First-principles data

Formula & Symmetry & Case & measured & Functional & Remark & V/N [Å^3/atom] \\
\hline
AlLu4Mg3 & No. 123 & +1.2% biaxial strain in the (001) plane & - & r²SCAN+D3(BJ)+SOC & - & 24.1 \\
GaAgMgTe3 & No. 8 & - & - & PET-MAD-S 1.6 (machine-learned potential) & - & 31.8 \\
Pt6TiY & No. 123 & - & - & DFT-r2SCAN & - & 16.1 \\
TiSrH4 & No. 166 & at 6 GPa & - & vdW-DF3-opt2 & - & 9.8 \\
Cr4Ge2CN & No. 164 & no spin & - & DFT-r2SCAN & - & 11.0 \\
cubic sodium tantalate & - & - & volume = 12.15 Å³/atom (diffraction) & DFT-PBEsol & - & 12.3 \\
AlCu6Ti5 & No. 71 & - & - & DFT-r2SCAN & - & 14.0 \\
ZnMgPb2Se4 & No. 6 & - & - & DFT-r2SCAN & - & 30.9 \\
sigma-AlTa2 & No. 136 & +1.2% biaxial strain in the (110) plane & - & DFT-PBEsol & - & 17.0 \\
LiMnZrS4 & Imma & - & - & PET-OMat-S (machine-learned potential) & doubtful: it relaxed to a cell whose proportions differ from the given one's by over 8% & 20.5 \\
CIn4Cl6O & R3m & - & - & r²SCAN+D3(BJ) & - & 30.2 \\
Sn2Rh & No. 225 & - & Sn2Rh (I4/mcm): volume = 19.25 Å³/atom (diffraction) & PET-MAD-S 1.6 (machine-learned potential) & - & 21.2 \\